{"compound": "Cs2AlGaS4", "space_group": "C2", "method": "LDA", "ΔEf [eV atom⁻¹]": -1.32}
{"compound": "Ag", "method": "PBEsol", "cell parameter a [Å]": 4.053, "experiment": "a = 4.08 Å (cubic, 300 K)"}
{"compound": "Sc2GeSiO7", "space_group": "Cm", "method": "PBEsol", "calculated VBM–CBM gap [eV]": 4.47}
{"compound": "GaAl2PAs2", "space_group": "P3m1", "system": "V_As^{×} defect (next to 3 Al and 1 Ga), calculated in a cell of 24 atoms", "method": "PBE", "remark": "doubtful: the moment doesn't fit the electron count, so bands are partly filled on this k-mesh", "calculated E_LUMO − E_HOMO [eV]": 0.000}
{"compound": "CoFe", "system": "(010) film, roughly 10 Å in thickness, a {110} face of the cubic parent, outermost iron substituted with tungsten", "method": "PBEsol", "magnetization M [Bohr magnetons per atom]": 1.32}
{"compound": "SiS2 (001)", "space_group": "Pa-3", "system": "8.5 Å thin film", "method": "PBEsol", "remark": "doubtful: the cells may differ in a second way, such as a distortion that only some of them made, so their differences needn't come from the stated change", "conduction band minimum below the vacuum level [eV]": 3.79}
{"compound": "In2Ga3AlSb6", "space_group": "P3m1", "system": "Cd_In defect (site 2 of 2), 1 of 6 replaced", "method": "PBEsol", "calculated E_LUMO − E_HOMO [eV]": 0.000}
{"compound": "In2Al2As3P", "space_group": "Fmm2", "system": "V_P^{×} defect, calculated in a cell of 40 atoms", "method": "PBE", "average outward movement of the atoms coordinating the defect site [Å]": -0.108, "largest atomic shift in the host crystal [Å]": 0.520}
{"compound": "TaNbC2", "system": "(10-10) film, approximately 8 Å thick", "method": "PBEsol", "calculated VBM–CBM gap [eV]": 0.00}
{"compound": "Co3Ir", "space_group": "P6_3/mmc", "system": "Cu_Ir defect, 1 of 6 replaced", "method": "LAK", "DOS within ~0.4 eV of EF [states/eV per atom]": 0.709, "spin polarisation near the Fermi level [%]": -63.87, "total magnetization of the cell [μB]": 39.73, "maximum local spin moment [μB]": 2.058}
{"compound": "WMo3", "space_group": "Cmmm", "method": "PBE", "volume [Å3/atom]": 15.9}
{"compound": "tetragonal SrRuO3", "space_group": "I4/mcm", "method": "SevenNet-0 (machine-learned potential)", "volume [Å3/atom]": 12.5, "experiment": "SrRuO3 (Pnma): volume 12.08 Å³/atom (diffraction)"}
{"compound": "BaSr2Nb3O9", "space_group": "P-3m1", "method": "MACE-MPA-0 (machine-learned potential)", "speed of sound (shear waves, polycrystal) [km/s]": 3.534, "Debye temperature derived from elastic moduli [K]": 490.2}
{"compound": "YN", "space_group": "P6_3/mmc", "system": "O_N defect, 1 of 24 replaced", "method": "r2SCAN+rVV10", "remark": "doubtful: it includes the strain energy of another functional's geometry", "energy of substitution [eV]": -2.86}
{"compound": "Zn4HfSnO8", "space_group": "F-43m", "method": "PBEsol", "remark": "doubtful", "static dielectric constant κ": 13.3}
{"compound": "SrAg2 (110)", "space_group": "Imma", "system": "10.1 Å thin film", "method": "PBE", "work function Φ [eV]": 2.59}
{"compound": "LiCl", "system": "(10-10) film, ~14 Å thick, outermost Cl replaced by F", "method": "PBEsol", "calculated VBM–CBM gap [eV]": 5.70}
{"compound": "CdHgSSe", "space_group": "R3m", "system": "Zn substituting for Cd, 1 in 7", "method": "HSE06+D3(BJ)", "calculated maximum gap around the Fermi energy [eV]": 0.956, "calculated E_LUMO − E_HOMO [eV]": 0.956}
{"compound": "ZrWTe8", "space_group": "P422", "system": "(110) surface, 13.7 Å film", "method": "PBE", "DOS within ~0.2 eV of EF [states/eV per atom]": 0.360}
{"compound": "Na4MgZnSi2O8", "space_group": "P1", "method": "r2SCAN", "remark": "doubtful", "hole effective mass mh* harmonically averaged over directions [m_e]": 6.086}
{"compound": "In3Al2P3As2", "space_group": "Cm", "system": "Al_In^{×} defect (site 1 of 3), calculated in a cell of 30 atoms", "method": "HSE03", "calculated maximum gap around the Fermi energy [eV]": 1.383, "calculated E_LUMO − E_HOMO [eV]": 1.383}
{"compound": "ZrO2", "space_group": "P42/nmc", "system": "(101) surface, 8.8 Å film", "method": "PBE", "calculated direct band gap [eV]": 3.852, "experiment": "ZrO2 (tetragonal, P42/nmc): smallest direct gap 5.87 eV (film, nanostructure, 5 nm layers in Al2O3 nanolaminate, Al2O3 absorption subtracted, optical transmission and reflection)"}
{"compound": "KTiSe2", "space_group": "R3m", "method": "LDA", "DOS within ~0.2 eV of EF [states/eV per atom]": 0.560, "average Fermi velocity [10⁵ m/s]": 2.335, "spin polarisation near the Fermi level [%]": 29.55, "maximum local spin moment [μB]": 0.790}
{"compound": "AuAg2 (10-11)", "space_group": "P-3m1", "system": "4.8 Å thin film", "method": "PBEsol", "work function Φ [eV]": 4.97}
{"compound": "Ga3Al3As3SbP2", "space_group": "P31m", "system": "Si_Ga defect, 1 of 9 replaced", "method": "PBEsol", "remark": "doubtful: the cell isn't fully relaxed", "energy of substitution [eV]": 1.22}
{"compound": "Sc4AlN5", "space_group": "C2/m", "system": "V_N^{×} defect (next to 1 Al and 5 Sc), 30-atom cell, chemical potentials of the pure elements", "method": "PBEsol", "defect formation energy [eV]": 3.40}
{"compound": "SnSiO4 (100)", "space_group": "P-42_1m", "system": "4.5 Å thin film", "method": "PBE", "conduction band minimum below the vacuum level [eV]": 5.40}
{"compound": "In2Ga3AlP6", "space_group": "C2", "method": "PBE", "ΔEf [eV atom⁻¹]": -0.38}
{"compound": "Zr3CN2", "space_group": "P-3m1", "system": "(10-10) surface, 11.3 Å film", "method": "RPBE", "DOS within ~0.2 eV of EF [states/eV per atom]": 0.317}
{"compound": "SrHfSb2Te2", "space_group": "Pmm2", "system": "Hf_i^{×} defect, (100) biaxial strain ε = -0.75% (indexed on the ordered crystal's axes), 24 atoms per cell, elemental reference states", "method": "r2SCAN", "remark": "doubtful: it includes the strain energy of another functional's geometry", "defect formation energy [eV]": 0.83}
{"compound": "monoclinic NaN3", "method": "PBEsol", "volume [Å3/atom]": 14.4}
{"compound": "monoclinic In2Ge2O7 (110)", "system": "10.6 Å thin film", "method": "PBE", "calculated direct band gap [eV]": 1.690, "experiment": "bulk In2Ge2O7 (C2/m): band gap 4.43 eV"}